{"formula": "C8H6N2O2S4", "sg": "P-1, triclinic", "case": "pressure: 4 GPa", "xc": "HSE06+D3", "atomic volume [Å3/atom]": 10.5, "experimental value": "C8H6N2O2S4 (P-1) at ambient pressure: volume = 12.81 Å³/atom (298 K, diffraction)"}
{"formula": "C10H16O5", "sg": "P1, triclinic", "case": "pressure: 0.5 GPa", "xc": "PET-OMAD-S+D3(BJ) (machine-learned potential)", "atomic volume [Å3/atom]": 7.8, "experimental value": "C10H16O5 (P1) at ambient pressure: volume = 8.60 Å³/atom (200 K, diffraction)"}
{"formula": "higher manganese silicide Mn4Si7", "case": "+1.6% [001] uniaxial strain", "xc": "r²SCAN", "atomic volume [Å3/atom]": 11.7, "experimental value": "unstrained Mn4Si7 (P-4c2): volume = 12.12 Å³/atom (diffraction)"}
{"formula": "Sb2AsS2", "sg": "C2/m, monoclinic", "xc": "r2SCAN+D3(BJ)", "atomic volume [Å3/atom]": 24.4, "experimental value": "volume = 24.04 Å³/atom (diffraction)"}
{"formula": "CdS", "sg": "R3m, rhombohedral", "case": "-3% [1-100] uniaxial strain", "xc": "HSE", "atomic volume [Å3/atom]": 25.3, "experimental value": "unstrained CdS (F-43m): volume = 24.81 Å³/atom (diffraction)"}
{"formula": "ZrNbCN", "sg": "Pmma, orthorhombic", "case": "(001)-plane biaxial strain: +0.5%", "xc": "r²SCAN", "atomic volume [Å3/atom]": 11.8}
{"formula": "ordered CdS0.25Te0.75", "sg": "P3m1, trigonal", "xc": "SevenNet-0 (machine-learned potential)", "atomic volume [Å3/atom]": 33.8}
{"formula": "RuNi2Al3", "sg": "P-3m1", "case": "+0.75% biaxial strain in the (11-20) plane", "xc": "HSEsol", "atomic volume [Å3/atom]": 12.1}
{"formula": "TaMn2Ga", "sg": "Fm-3m, cubic", "xc": "AM05", "atomic volume [Å3/atom]": 12.9}
{"formula": "ZrNb2Si2C5", "sg": "P3m1, trigonal", "case": "P3m1 chemical order, 30% hetero-pairs", "xc": "r²SCAN", "atomic volume [Å3/atom]": 13.1}
{"formula": "Mo3WSe8", "sg": "R3m", "xc": "r2SCAN+D3(BJ)", "atomic volume [Å3/atom]": 20.5}
{"formula": "MgTiN2", "sg": "I-42d", "xc": "GGA-PBEsol", "atomic volume [Å3/atom]": 12.4}
{"formula": "ZnMoO4", "sg": "I4_1/a, tetragonal", "xc": "GGA-PBEsol", "atomic volume [Å3/atom]": 11.0, "experimental value": "ZnMoO4 (P-1): volume = 14.27 Å³/atom (diffraction)"}
{"formula": "Mg2CuAlTe4", "sg": "I-42m", "xc": "HSE", "atomic volume [Å3/atom]": 30.6}
{"formula": "Ta2V4FeIr", "sg": "Pm, monoclinic", "case": "+1% [010] uniaxial strain", "xc": "r²SCAN", "atomic volume [Å3/atom]": 14.3}
{"formula": "TiNiGe", "sg": "P-62m, hexagonal", "case": "(10-10)-plane biaxial strain: -1.6%", "xc": "optPBE-vdW", "atomic volume [Å3/atom]": 13.9}
{"formula": "OsRuRh8", "sg": "P2/m, monoclinic", "case": "(100)-plane biaxial strain: -1%", "xc": "r²SCAN", "atomic volume [Å3/atom]": 13.5}
{"formula": "Ta7Mo", "sg": "P4/mmm, tetragonal", "case": "(001)-plane biaxial strain: +1%", "xc": "GGA-PBEsol", "atomic volume [Å3/atom]": 17.5}
{"formula": "Sr3Ni", "sg": "P6322", "xc": "MACE-MPA-0 (machine-learned potential)", "atomic volume [Å3/atom]": 41.3}
{"formula": "Li5PTe", "sg": "P4/mmm, tetragonal", "xc": "HSE12", "atomic volume [Å3/atom]": 16.8}
{"formula": "Pt3Ir2CuAl6", "sg": "Cmmm, orthorhombic", "xc": "PET-OMat-S (machine-learned potential)", "atomic volume [Å3/atom]": 14.2}
{"formula": "InBi", "sg": "P4/nmm, tetragonal", "case": "(100)-plane biaxial strain: +4.5%", "xc": "GGA-PBEsol", "atomic volume [Å3/atom]": 30.5, "experimental value": "unstrained InBi (P4/nmm): volume = 29.88 Å³/atom (diffraction)"}
{"formula": "Pd2AlPb", "sg": "P2_1/c, monoclinic", "xc": "r²SCAN", "atomic volume [Å3/atom]": 18.3}
{"formula": "Sr6AsP2At3", "sg": "C2/c", "xc": "r²SCAN", "atomic volume [Å3/atom]": 36.5}
{"formula": "W2CoAg", "sg": "Pmm2", "case": "at 4 GPa", "xc": "MACE-MPA-0 (machine-learned potential)", "atomic volume [Å3/atom]": 14.6}
{"formula": "ordered CdSe0.2Te0.8", "sg": "I-4m2, tetragonal", "xc": "vdW-DF2", "atomic volume [Å3/atom]": 36.9}
{"formula": "PdNi6Sn4", "sg": "P3m1, trigonal", "xc": "GGA-PBEsol", "atomic volume [Å3/atom]": 14.8}
{"formula": "CoNiInSb", "sg": "Pmma, orthorhombic", "xc": "GGA-PBEsol", "atomic volume [Å3/atom]": 16.7}
{"formula": "AuSbTe2", "sg": "Cmmm", "xc": "r²SCAN", "atomic volume [Å3/atom]": 27.1}
{"formula": "Cd4Zn6TeS3Se6", "sg": "Pm, monoclinic", "xc": "Stillinger-Weber (force field)", "atomic volume [Å3/atom]": 24.4}
{"formula": "Bi2Se2Te", "sg": "R3m", "case": "+3% biaxial strain in the (0001) plane", "xc": "GFN1-xTB (tight binding)", "atomic volume [Å3/atom]": 27.5, "experimental value": "unstrained Bi2Se2Te (R-3m): volume = 29.43 Å³/atom (diffraction)"}
{"formula": "InMnGaCl6", "sg": "P312, trigonal", "case": "magnetic moments reversed on every other (10-11) plane", "xc": "GGA-PBEsol", "atomic volume [Å3/atom]": 26.5}